DFT results

Within GGA-PBEsol, orthorhombic Ba3Sr5Mg [Imm2, No. 44] (+1.5% biaxial strain in the (010) plane) is found to have a computed VBM–CBM gap of 0.00 eV.
tetragonal Ta5AgIn4 [P4/mmm, No. 123] (at 8 GPa) was studied in GGA-PBEsol, where its atomic volume equals 17.7 Å^3/atom.
Within GGA-PBEsol, CdSnO3 [R-3c] (+1% biaxial strain in the (0001) plane) is found to have a median optical transition energy E_med of 6.925 eV, a strain energy Es of 2.452 meV per atom and an average in-plane stress (σxx + σyy)/2 (tensile > 0) of 3.347 GPa.
rhombohedral Sr3Bi2O4Te2 [R-3m, No. 166] was studied in HSE06+D3(BJ), where its computed VBM–CBM gap equals 1.29 eV.
Within PET-OMat-S (machine-learned potential), MgZrPdAg [F-43m] (on the lattice of MgZrPdZn) is found to have a longitudinal sound speed in the polycrystalline material of 4.595 km s⁻¹, a transverse acoustic velocity vT in polycrystalline form of 1.928 km s⁻¹ and a θD^el of 249.5 K.
monoclinic Cr5Te8 was studied in AM05, where its E_form equals -0.12 eV/atom.
Within HSE06, orthorhombic Sc2TaCo [Imm2, No. 44] (-1% biaxial strain in the (010) plane) is found to have a computed VBM–CBM gap of 0.00 eV.
orthorhombic Al6P4SbAs [C222, No. 21] was studied in GGA-PBEsol, where its reciprocal of the direction-averaged inverse hole effective mass equals 0.311 m_e, its modulus of rigidity (Hill average) equals 40.79 GPa, its aggregate Young's modulus Y (VRH) equals 104.1 GPa, its Hill-averaged Poisson ratio equals 0.276 and its Vickers hardness predicted by an empirical model equals 6.159 GPa.
Within r²SCAN, cubic Au2Si [Fm-3m, No. 225] is found to have a compression modulus of 133 GPa.
orthorhombic MgCdZn2Te4 [Amm2, No. 38] was studied in HSE06, where its E_form equals -0.70 eV/atom.
Within SevenNet-0 (machine-learned potential), tetragonal ordered Hf0.75Zr0.25Fe [I4/mmm, No. 139] (I4/mmm order with 50% unlike pairs) is found to have an atomic volume of 15.8 Å^3/atom.
Ag4NiIn3 [P2/m] (+1% biaxial strain in the (100) plane) was studied in GGA-PBEsol, where its atomic volume equals 18.1 Å^3/atom.
S [I4/mmm] was studied in BEEF-vdW, where its density of states N(E) averaged over approximately EF ± 0.2 eV equals 0.367 states/eV per atom and its average vF equals 7.984 10⁵ m/s.
CoPd2PtNi4 [P4/mmm] was studied in HSE06, where its computed VBM–CBM gap equals 0.00 eV.
Measurements on Fe0.5Ni0.5 (alloy, Fm-3m) at ambient pressure find an ordered moment of 2.6 μB (for Fe, neutron diffraction and magnetometry). Within GGA-PBEsol, L10 FeNi [P4/mmm, No. 123] (at 2 GPa) is found to have a density of states N(E) averaged over approximately EF ± 0.2 eV of 0.635 states/eV per atom, an average vF of 4.489 10⁵ m/s, a spin polarization near the Fermi level of -26.43 % and a largest on-site spin moment of 2.493 μB.
Within GGA-PBEsol, triclinic K2In2IBr5 [P1, No. 1] is found to have an atomic volume of 36.4 Å^3/atom.
Within MS-PBEl, tetragonal CrZn [P4/mmm, No. 123] (remark: not the ground state; doubtful) is found to have a density of states N(E) averaged over approximately EF ± 0.2 eV of 0.693 states/eV per atom and an average vF of 3.607 10⁵ m/s.
Experiment gives unstrained C10H10F6IN2P (C2/m) a volume of 12.51 Å³/atom (240 K, diffraction). monoclinic C10H10F6IN2P [C2/m, No. 12] (-1% biaxial strain in the (100) plane) was studied in rVV10, where its atomic volume equals 11.7 Å^3/atom.
tetragonal CrPtPd6 [P4/mmm, No. 123] was studied in r²SCAN, where its density of states N(E) averaged over approximately EF ± 0.2 eV equals 1.324 states/eV per atom, its spin polarization near the Fermi level equals 53.57 %, its modulus of rigidity (Hill average) equals 56.53 GPa, its aggregate Young's modulus Y (VRH) equals 153.9 GPa, its single-crystal elastic constant C11 equals 292.6 GPa and its single-crystal elastic constant C12 equals 108.0 GPa.
tetragonal Be2CuInTe4 [I-42m, No. 121] was studied in HSE06, where its compression modulus equals 55 GPa.
Ir2Co3PtAl2 [Pmmm] (-0.5% biaxial strain in the (001) plane) was studied in r²SCAN, where its cell length a equals 3.690 angstrom, its lattice constant b equals 3.691 angstrom, its lattice constant c equals 7.697 angstrom, its theoretical density equals 12.83 g/cm^3, its average distance from each atom to its closest neighbor equals 2.604 angstrom and its shortest center-to-vertex distance in the Ir coordination polyhedron equals 2.598 angstrom.
Within HSE06, cubic Sr2ZrTiO6 [Fm-3m, No. 225] is found to have a computed smallest direct gap of 3.991 eV.
trigonal GaAlNBi [P3m1, No. 156] was studied in PET-MAD-S 1.6 (machine-learned potential), where its single-crystal elastic constant C44 equals 11.21 GPa and its Hill-averaged Poisson ratio equals 0.313.
In the lab, unstrained CoPd (Fm-3m) shows a saturation moment per atom of 1.16 μB (extrapolated to 0 K and infinite field, magnetic induction). Within LDA, orthorhombic CoPd [Pmma, No. 51] (-3% biaxial strain in the (001) plane) is found to have a magnetic moment of 1.09 μ_B/atom.